Calculated properties

Task: estimate the LDA (VWN) result for SrAl₂PbO₆ in P4/mmm, no. 123 (at 2 GPa).
Answer: density of electronic states g(E) within roughly 0.2 eV on either side of the Fermi level 0.541 states/eV per atom

Task: estimate the SCAN result for molybdenum iron boride in P4/mbm, no. 127 (+1% strain applied along the [100] axis).
Answer: density of electronic states g(E) within roughly 0.2 eV on either side of the Fermi level 0.462 states/eV per atom, spin polarisation near the Fermi level 2.68 % and largest local spin magnetic moment μ_spin 2.070 μB

Task: estimate the PBE result for Fe₃PtNi₃ in R3m, no. 160.
Answer: density of electronic states g(E) within roughly 0.2 eV on either side of the Fermi level 0.967 states/eV per atom, spin polarisation near the Fermi level -64.79 % and largest local spin magnetic moment μ_spin 2.766 μB

Q: What does rev-vdW-DF2 give for SnCuS₂ in P4mm, no. 99?
A: The density of electronic states g(E) within roughly 0.2 eV on either side of the Fermi level is 0.359 states/eV per atom and the average vF is 5.907 10⁵ m/s.

Experiment gives Au (Fm-3m) a shear modulus of 27 GPa (fcc), a Young's modulus of 82.7 GPa (298 K), a C11 of 192.3 GPa (single crystal, 300 K, adiabatic) and a C12 of 157 GPa (single crystal, 298 K, adiabatic).
Task: estimate the LDA result for gold in Fm3̄m, no. 225.
Answer: density of electronic states g(E) within roughly 0.2 eV on either side of the Fermi level 0.272 states/eV per atom, average vF 13.85 10⁵ m/s, polycrystalline shear modulus in the Voigt-Reuss-Hill approximation 41.81 GPa, Young's modulus (Voigt–Reuss–Hill average) 117.7 GPa, second-order elastic constant C11 241.3 GPa and second-order elastic constant C12 199.0 GPa

Q: What does r2SCAN give for Ta₂TiC₃ in P3̄m1, no. 164?
A: The density of electronic states g(E) within roughly 0.2 eV on either side of the Fermi level is 0.295 states/eV per atom.

Q: What does PBE+D4 give for SrCaCu₂Sb₂ in P3̄m1, no. 164 (remark: doubtful)?
A: The density of electronic states g(E) within roughly 0.2 eV on either side of the Fermi level is 0.072 states/eV per atom.

Q: What does PBEsol give for hexagonal tungsten mononitride in P6̄m2, no. 187 (ε_biax = -1.5% in the (112̄0) plane, all other strains zero)?
A: The density of electronic states g(E) within roughly 0.2 eV on either side of the Fermi level is 0.470 states/eV per atom, the average vF is 7.501 10⁵ m/s, the strain energy per atom is 14.96 meV/atom and the ⟨σ∥⟩ (tension positive) is -16.14 GPa.

Q: What does PBEsol give for MnFeCo₂ in P4mm, no. 99 (remark: doubtful)?
A: The density of electronic states g(E) within roughly 0.2 eV on either side of the Fermi level is 1.499 states/eV per atom, the average vF is 2.599 10⁵ m/s, the spin polarisation near the Fermi level is -16.47 % and the largest local spin magnetic moment μ_spin is 1.522 μB.

Q: What does PBE give for ZrVCSn in Pmm2, no. 25?
A: The density of electronic states g(E) within roughly 0.2 eV on either side of the Fermi level is 0.784 states/eV per atom and the average vF is 2.630 10⁵ m/s.

Q: What does PBE give for CoPt3Si4 in Pm?
A: The density of electronic states g(E) within roughly 0.2 eV on either side of the Fermi level is 0.283 states/eV per atom.

Q: What does rev-vdW-DF2 give for InFeSeTe in P3m1, no. 156?
A: The density of electronic states g(E) within roughly 0.2 eV on either side of the Fermi level is 0.756 states/eV per atom, the spin polarisation near the Fermi level is -48.90 % and the largest local spin magnetic moment μ_spin is 2.384 μB.

Q: What does r2SCAN+rVV10 give for WMo₂ in P3̄m1, no. 164 (biaxially strained by +2.4% in the (0001) plane)?
A: The density of electronic states g(E) within roughly 0.2 eV on either side of the Fermi level is 0.519 states/eV per atom, the average vF is 7.559 10⁵ m/s, the strain energy per atom is 26.73 meV/atom and the ⟨σ∥⟩ (tension positive) is 11.08 GPa.

Task: estimate the PBE result for SnGe5Si2 in R3m (-1.5% biaxial strain in the (0001) plane).
Answer: density of electronic states g(E) within roughly 0.2 eV on either side of the Fermi level 0.071 states/eV per atom, strain energy per atom 5.096 meV/atom and ⟨σ∥⟩ (tension positive) -2.158 GPa

Q: What does PBE give for Li₂AuGe in F4̄3m, no. 216?
A: The density of electronic states g(E) within roughly 0.2 eV on either side of the Fermi level is 0.255 states/eV per atom and the average vF is 9.767 10⁵ m/s.

Measurements on unstrained Fe0.5Ni0.5 (alloy, Fm-3m) find an ordered moment of 2.54 μB (single crystal, for Fe, 300 K, disordered, neutron scattering).
Task: estimate the PBEsol result for NiFe in R3̄m, no. 166 (biaxially strained by +1% in the (0001) plane).
Answer: density of electronic states g(E) within roughly 0.2 eV on either side of the Fermi level 0.910 states/eV per atom, average vF 3.417 10⁵ m/s, spin polarisation near the Fermi level -52.24 %, largest local spin magnetic moment μ_spin 2.437 μB and ⟨σ∥⟩ (tension positive) 4.026 GPa

Q: What does r2SCAN+rVV10 give for KAlRu₂O₆ in Imm2, no. 44 (biaxially strained by -1% in the (001) plane) (remark: doubtful: the average over energy may be far from the value at the Fermi level itself, and can even change the other way)?
A: The density of electronic states g(E) within roughly 0.2 eV on either side of the Fermi level is 0.580 states/eV per atom.

Task: estimate the TPSS result for Sr₂CdAlBi₄ in I4̄m2, no. 119 (ε_biax = -4.5% in the (001) plane, all other strains zero).
Answer: density of electronic states g(E) within roughly 0.2 eV on either side of the Fermi level 0.292 states/eV per atom

Q: What does LDA give for LaPt2Si in R-3m?
A: The density of electronic states g(E) within roughly 0.2 eV on either side of the Fermi level is 0.458 states/eV per atom and the average vF is 6.134 10⁵ m/s.

Task: estimate the PBEsol result for CoNi3Ge4 in Pm (-3% uniaxial strain along [001], other dimensions held).
Answer: density of electronic states g(E) within roughly 0.2 eV on either side of the Fermi level 0.322 states/eV per atom, strain energy per atom 8.518 meV/atom and σ_uniaxial (tensile > 0) -7.007 GPa

Q: What does PBEsol give for copper gallium oxide in Cmmm, no. 65 (Cmmm starting geometry, form 1) (remark: doubtful)?
A: The density of electronic states g(E) within roughly 0.2 eV on either side of the Fermi level is 0.249 states/eV per atom.

Q: What does r2SCAN+rVV10 give for BaSrHfRuO₆ in F4̄3m, no. 216?
A: The density of electronic states g(E) within roughly 0.2 eV on either side of the Fermi level is 0.268 states/eV per atom, the spin polarisation near the Fermi level is -100 % and the largest local spin magnetic moment μ_spin is 1.442 μB.

Task: estimate the PBE result for TaW₂Mo in P2/m, no. 10.
Answer: density of electronic states g(E) within roughly 0.2 eV on either side of the Fermi level 0.377 states/eV per atom and average vF 7.600 10⁵ m/s

Q: What does WC give for CdBeTiPb2 in P4/nmm (remark: doubtful)?
A: The density of electronic states g(E) within roughly 0.2 eV on either side of the Fermi level is 0.781 states/eV per atom.

Q: What does PBEsol give for TiOF in R-3m (+1% biaxial strain in the (0001) plane)?
A: The density of electronic states g(E) within roughly 0.2 eV on either side of the Fermi level is 0.724 states/eV per atom, the spin polarisation near the Fermi level is 93.67 %, the largest local spin magnetic moment μ_spin is 0.903 μB, the strain energy per atom is 1.281 meV/atom and the ⟨σ∥⟩ (tension positive) is 2.303 GPa.

Task: estimate the PBEsol result for ZrWN₂ in R3̄m, no. 166.
Answer: density of electronic states g(E) within roughly 0.2 eV on either side of the Fermi level 0.454 states/eV per atom and average vF 6.313 10⁵ m/s

Experimentally, Ni (Fm-3m) has a shear modulus of 76 GPa (electroformed), a Young's modulus of 210 GPa (approximate) and a C11 of 248.1 GPa (single crystal, 300 K).
Task: estimate the optB86b-vdW result for nickel in Fm3̄m, no. 225.
Answer: density of electronic states g(E) within roughly 0.2 eV on either side of the Fermi level 1.674 states/eV per atom, average vF 2.778 10⁵ m/s, spin polarisation near the Fermi level -79.52 %, polycrystalline shear modulus in the Voigt-Reuss-Hill approximation 97.29 GPa, Young's modulus (Voigt–Reuss–Hill average) 253.1 GPa and second-order elastic constant C11 291.6 GPa

Q: What does rev-vdW-DF2 give for Ni2GeSi in Pmc21 (-2.4% biaxial strain in the (001) plane)?
A: The density of electronic states g(E) within roughly 0.2 eV on either side of the Fermi level is 0.281 states/eV per atom, the strain energy per atom is 8.179 meV/atom and the ⟨σ∥⟩ (tension positive) is -4.260 GPa.

Task: estimate the r2SCAN result for Sn₂CGe in R3m, no. 160 (biaxially strained by +2.25% in the (0001) plane).
Answer: density of electronic states g(E) within roughly 0.2 eV on either side of the Fermi level 0.139 states/eV per atom

Q: What does PBEsol give for Fe₅Co₂Pt₂Ni in P4/mmm, no. 123 (+2% strain applied along the [110] axis)?
A: The density of electronic states g(E) within roughly 0.2 eV on either side of the Fermi level is 0.825 states/eV per atom, the spin polarisation near the Fermi level is -55.97 %, the largest local spin magnetic moment μ_spin is 2.764 μB, the strain energy per atom is 2.808 meV/atom and the σ_uniaxial (tensile > 0) is 4.027 GPa.

Q: What does GFN1-xTB (tight binding) give for NbPtSe₄ in P2/m, no. 10?
A: The density of electronic states g(E) within roughly 0.2 eV on either side of the Fermi level is 1.082 states/eV per atom, the polycrystalline shear modulus in the Voigt-Reuss-Hill approximation is 21.96 GPa, the Young's modulus (Voigt–Reuss–Hill average) is 59.37 GPa and the νH is 0.352.

Q: What does TPSS give for InBN₂ in P6̄m2, no. 187?
A: The density of electronic states g(E) within roughly 0.2 eV on either side of the Fermi level is 0.119 states/eV per atom.